Within HSE06@PBE, SnGeSi$_2$O$_8$ (Cmmm) (15 GPa) is found to have a calculated minimum direct band gap of 5.244 eV.
HgZn$_7$Te$_8$ (Pm) was studied in RPBE, where its hole effective mass (harmonic mean over directions) equals 0.179 m_0.
Within HSE06@PBE, KAlH4 (I-4m2) is found to have a calculated energy band gap of 4.73 eV.
WSSe (P-6m2) was studied in PBE+D3(BJ) (remark: without LO-TO splitting), where its highest Γ-point phonon frequency equals 428 1/cm. Experiment gives WSSe (Janus 2H-type monolayer, P3m1) a highest zone-centre phonon of 420 cm⁻¹ (monolayer, 298 K, Raman).
Within PBE, an atomically thin sheet of HfMoS$_4$ is found to have a WF of 5.55 eV.
Ba$_2$SrZr$_3$O$_9$ (Amm2) was studied in PBE, where its D$_{calc}$ equals 5.779 g/cm³, its average distance from each atom to its closest neighbor equals 2.247 angstrom, its lattice parameter along the a axis equals 4.209 angstrom, its length of lattice vector b equals 17.85 angstrom, its lattice constant c equals 5.966 angstrom and its average of the 6 shortest interatomic distances from the Zr site equals 2.107 angstrom.
Pb11Bi (Pmm2) (+1.6% uniaxial strain along [001], other dimensions held) was studied in PBEsol (remark: doubtful: the k-mesh, or the interpolation on it, may be too coarse), where its strain-induced change in total energy equals 1.872 meV atom⁻¹ and its uniaxial stress (+ tensile, − compressive) equals 1.235 GPa.
Within LDA+U, SrCaTiSnO6 (Pmmm) is found to have an electron effective mass of 0.41 m_0.